Computed values

At the BEEF-vdW level, a copper-on-platinum substitution (CuPt) (next to 2 Mo, 6 Ni and 4 Pt) in Ni5Pt6Mo (space group Cmmm) (1 out of 18) shows a N(E) within ~0.4 eV of EF of 1.163 states/eV per atom, a spin polarisation near the Fermi level of -22.82 % and a largest local magnetic moment (spin contribution) of 0.499 Bohr magnetons.

At the r2SCANh level, AgGaSeS (space group Pc) shows a calculated bandgap of 1.9 eV. Experimentally, AgGaSeS (alloy, I-42d) has a band gap of 2.33 eV (nanostructure, UV-vis absorption edge extrapolation).